Simulation summary

Pd2Pt6Si (Immm) was studied in PET-MAD-S 1.6 (machine-learned potential), where its volume equals 14.9 Å³/atom.

Ca2PtO4 (Cmmm, orthorhombic) (under 6 GPa pressure) was studied in PBEsol, where its volume equals 13.6 Å³/atom.

C4H6O (C2/c, monoclinic) was studied in SevenNet-0+D3(BJ) (machine-learned potential) (remark: doubtful: it relaxed to a cell whose proportions differ from the given one's by over 8%), where its volume equals 8.7 Å³/atom. In experiments on it, the volume is 9.19 Å³/atom (200 K, diffraction).

Within PET-OMat-S (machine-learned potential), Ag2HgGeSeTe3 (Ama2, orthorhombic) is found to have a volume of 31.8 Å³/atom.

Within r²SCAN, Co2RhAl4 (R-3m, rhombohedral) is found to have a volume of 13.3 Å³/atom.

layered LiCrO2 (R-3m) (+1.6% uniaxial strain along [0001]) was studied in rigid-ion Morse (force field) (remark: not the ground state), where its volume equals 8.9 Å³/atom. When unstrained LiCrO2 (R-3m) is measured, the volume is 8.76 Å³/atom (diffraction).

Within SevenNet-0 (machine-learned potential), Zn5HgS4Se2 (P3m1, trigonal) is found to have a volume of 22.4 Å³/atom.

Mn6GaGe (P4/mmm, tetragonal) ((100)-plane biaxial strain: +2%) was studied in PBEsol, where its volume equals 12.1 Å³/atom.

Within PET-OMAD-S (machine-learned potential), ZnPb4S3Se2 (I4/mmm, tetragonal) is found to have a volume of 25.5 Å³/atom.

Within N12, Ga2ScAl3N4P2 (Cm, monoclinic) ((001)-plane biaxial strain: +1%) is found to have a volume of 14.1 Å³/atom.

Within HSE06+D3, C7H5NO5 (P-1, triclinic) is found to have a volume of 9.9 Å³/atom. In the lab, C7H5NO5 (P-1) shows a volume of 10.21 Å³/atom (298 K, diffraction).

Within PBEsol, ZrPdCuIn (F-43m, cubic) is found to have a volume of 16.8 Å³/atom.

InGa3Al3As7 (R3m) (-2.25% biaxial strain in the (0001) plane) was studied in HSE06, where its volume equals 22.9 Å³/atom.

Within r²SCAN+rVV10, Ni4AgPdSn8 (C2/m, monoclinic) ((001)-plane biaxial strain: -1%) is found to have a volume of 18.9 Å³/atom.

Within PBEsol, K2AgAuS2 (Ama2, orthorhombic) is found to have a volume of 24.3 Å³/atom.

Within r²SCAN+rVV10, Ti3Mg (Pm-3m, cubic) is found to have a volume of 17.8 Å³/atom.